compound  space group  case  functional  remark  top optical phonon [cm⁻¹]  measured
tetragonal SnInAu9Sb  P4mm  -  MACE-MPA-0 (machine-learned potential)  without LO-TO splitting  114  -
trigonal Ta2Hf3  P3m1  -  PET-OMAD-S (machine-learned potential)  without LO-TO splitting  156  -
CdZnO2  P4/mmm  on the lattice of MgZnO2  MACE-MPA-0 (machine-learned potential)  without LO-TO splitting  642  -
trigonal SnZn4MgO6  P3m1  -  MACE-MPA-0 (machine-learned potential)  without LO-TO splitting  545  -
GeSc2Se2Te2  Imm2  -  SevenNet-l3i5 (machine-learned potential)  without LO-TO splitting  211  -
tetragonal Ge2Si  I-4m2  +1% isotropic strain within the (110) plane  Tersoff (force field)  without LO-TO splitting  431  -
cubic MoSrO3  -  -  r²SCAN  without LO-TO splitting  628  -
trigonal AlAgS2  P3m1  uniaxial strain ∥ [1-100]: +2%  r²SCAN  without LO-TO splitting  439  -
HfSe2  -  sheet, +0.8% biaxial strain in its plane  LDA  without LO-TO splitting  224  -
trigonal SnO2  P3_221  -  PBE  without LO-TO splitting  753  SnO2 (rutile, P42/mnm): highest zone-centre phonon 782 cm⁻¹ (single crystal, B2g, Raman active)
GaBP2  P3m1  -  PBEsol  without LO-TO splitting  707  -
B4N3P  P-6m2  -  MACE-MPA-0+D3(BJ) (machine-learned potential)  without LO-TO splitting  1605  -
tetragonal AgFe  P4/mmm  -  PBE  without LO-TO splitting  212  -
hexagonal close-packed Os  -  uniaxial strain ∥ [11-20]: +2%  PET-OMat-S (machine-learned potential)  without LO-TO splitting  205  -
CuAu-ordered InAgSe2  -  -  optB88-vdW  without LO-TO splitting  196  InAgSe2 (I-42d): highest zone-centre phonon 219 cm⁻¹ (single crystal, polarised far-infrared reflectivity at room temperature)
tetragonal SnPtMn  P4_2/mmc  -  MACE-MPA-0 (machine-learned potential)  without LO-TO splitting  184  -
orthorhombic AuAgS  Cmcm  -  LDA  without LO-TO splitting  301  -
orthorhombic Cd5SSe4  Immm  -  PET-MAD-S 1.6 (machine-learned potential)  without LO-TO splitting  216  -
MoSe2  -  free-standing 2D crystal, using the MoS2 cell parameters  PET-MAD-S 1.6 (machine-learned potential)  without LO-TO splitting  365  -
tetragonal In2AsSb  P-4m2  -  WC  without LO-TO splitting  198  -
Bi2SeTe2  -  sheet  PBEsol  without LO-TO splitting  158  -
GeBiSbTe4  -  free-standing 2D crystal  PBE  without LO-TO splitting  177  -
LaBO3  Pnma  at 1.5 GPa  SevenNet-0 (machine-learned potential)  without LO-TO splitting  1328  -
LaScTa2O8  Cm  -  MACE-MPA-0 (machine-learned potential)  without LO-TO splitting  876  -